Simulation summary

Compound, Space group, Case, Theory, Remark, Result, experimental value
BaHfInSi2, "Cmmm, #65", pressure: 1.5 GPa, PBE, -, density of states N(E) averaged over approximately E_F ± 0.2 eV 0.392 states/eV per atom, -
Ni2GaAs, "Pmc21, #26", -, PBEsol, -, density of states N(E) averaged over approximately E_F ± 0.2 eV 0.347 states/eV per atom, -
GaB3N2P2, "Cm, #8", -, PBE+D3(BJ), -, a-axis length 12.03 Å; b-axis lattice constant 2.887 Å; cell length c 10.12 Å; ρ 3.638 g cm⁻³; mean nearest-neighbor separation 1.674 Å; conventional unit cell angle β 93.21 degrees, -
rock-salt zinc sulfide, -, -, PBEsol, -, longitudinal sound velocity v_l (polycrystalline) 5.701 km s⁻¹; polycrystalline shear wave velocity 3.132 km s⁻¹; Θ_D (elastic) 413.9 K, "ZnS (F-43m): transverse speed of sound 2.78 km/s (from the shear modulus and density); ZnS (zincblende, F-43m): Debye temperature 315 K; ZnS (β, F-43m): longitudinal speed of sound 5.51 km/s"
Co7Ir3, "P3m1, #156", -, PBE, -, enthalpy of formation 0.1 eV atom⁻¹, -
hexagonal diamond silicon, "P63/mmc, #194", "(0001) biaxial strain, ε = -1.5%", r²SCAN, -, lowest zone-centre optic mode frequency (negative when imaginary) 107.4 cm-1, -
MnCoPd3Ni3, P-4m2, -1.5% biaxial strain in the (100) plane, PBEsol, -, cell length c 7.321 Å; ρ 10.31 g cm⁻³; mean nearest-neighbor separation 2.548 Å; minimum distance from Mn to its nearest neighbors 2.545 Å; distance from manganese to the furthest atom in its first coordination sphere 2.591 Å; perpendicular strain ε_⊥ along the (100) normal 1.927 %, -
gallium nitride (GaN), "P63/mmc, #194", initial structure: P63/mmc, HSE06@PBE, -, calculated lowest direct band-gap energy E_dir 2.189 eV, "GaN (2H, P63mc): band gap 3.39 eV (300 K)"
TiVC2, "R-3m, #166", -, r²SCAN, -, enthalpy of formation -0.8 eV atom⁻¹, -
ordered Si2.5Ge0.5C2, "Imm2, #44", uniaxial strain ∥ [010]: -3%, r²SCAN, doubtful, strain energy per atom 11.90 meV atom⁻¹, -
iron platinum (FePt), "Pm-3m, #221", -, PBEsol, not the ground state; without LO-TO splitting, highest phonon wavenumber at q = 0 (without LO–TO splitting) 170 cm-1, -
CdCoF4, "Cmmm, #65", -, PBEsol, -, V/N 13 Å3/atom, -
Sr3Fe2O5, "Immm, #71", "(001) biaxial strain, ε = -1%", PBEsol, -, distance from iron to the furthest atom in its first coordination sphere 1.922 Å; perpendicular strain ε_⊥ along the (001) normal 0.562 %, -
ordered In0.5Ga0.5Se, "R3m, #160", -, LDA, without LO-TO splitting, highest phonon wavenumber at q = 0 (without LO–TO splitting) 271 cm-1, -
Ge4S2SeTe, Pm, "+2% biaxial strain in the (001) plane, other dimensions held", LDA, -, electron effective mass 0.24 m_e, -
Y2CoAl8, "P4/mmm, #123", pressure: 5 GPa, PBE, -, density of states N(E) averaged over approximately E_F ± 0.4 eV 0.312 states/eV per atom, -
2H-silicon carbide, -, B4-type starting model, r²SCAN, -, enthalpy of formation -0.4 eV atom⁻¹, SiC (phase not stated): formation enthalpy -65.3 kJ/mol (298 K)
ordered Si0.5Ge0.5, "P-6m2, #187", "biaxially strained by +1.6% in the (0001) plane, cell otherwise fixed", r²SCAN, -, strain energy per atom 7.343 meV atom⁻¹; mean in-plane normal stress in the tension-positive convention 3.323 GPa, -
In3AlO6, R3, -, PW91, -, calculated lowest direct band-gap energy E_dir 1.689 eV, -
ordered In0.5Ga0.25Al0.25O, "P-31m, #162", "biaxially strained by -1.5% in the (0001) plane, cell otherwise fixed", PET-OMAD-S (machine-learned potential), -, strain energy per atom 6.854 meV atom⁻¹; mean in-plane normal stress in the tension-positive convention -6.197 GPa, -
ordered LiCaSb0.5As0.5, "Pmm2, #25", -, PET-MAD-S 1.6 (machine-learned potential), without LO-TO splitting, highest phonon wavenumber at q = 0 (without LO–TO splitting) 432 cm-1, -
TiSSe, P3m1, -, PBE+D3(BJ), -, ρ 4.480 g cm⁻³; mean nearest-neighbor separation 2.477 Å; a-axis length 3.415 Å; cell length c 11.66 Å; avg. NN distance at the Ti site (6 neighbors) 2.478 Å, -
ScMnBC, "P4mm, #99", -, r²SCAN, -, density of states N(E) averaged over approximately E_F ± 0.2 eV 0.351 states/eV per atom; near-E_F spin polarization -9.17 %; maximum site-projected spin moment 2.216 μ_B, -
GeSi2O6, "C2, #5", uniaxial strain ∥ [001]: -2.4%, PW91, -, electron effective mass 0.57 m_e, -
ordered GaSe0.25S0.75, "Pm, #6", -, PBEsol, -, lowest zone-centre optic mode frequency (negative when imaginary) 58.40 cm-1, -
KLaHfPbO6, "F-43m, #216", -, MACE-MPA-0 (machine-learned potential), without LO-TO splitting, highest phonon wavenumber at q = 0 (without LO–TO splitting) 774 cm-1, -
Ni3Cu3Sn2, Pm, at 6 GPa, LDA (VWN), -, density of states N(E) averaged over approximately E_F ± 0.2 eV 0.493 states/eV per atom, -
In2AlN3, "I-4m2, #119", -, SCAN, -, calculated E_gap 0.8 eV, -
ordered CrHf0.5Zr0.5N2, "Cmmm, #65", "(001) biaxial strain, ε = -4.5%", HSEsol, -, net magnetic moment μ 0.8 Bohr magnetons per atom, -
YGa2Al2N5, Cm, -, r²SCAN, doubtful: it includes the strain energy of another functional's geometry, enthalpy of formation -1.0 eV atom⁻¹, -
Ta3Se2S4, -, "sheet, on the lattice of Mo3Se2S4", PBE, -, workfunction 5.5 eV, -
HfNb3O8, "C222, #21", -, PBEsol, -, density of states N(E) averaged over approximately E_F ± 0.4 eV 0.401 states/eV per atom, -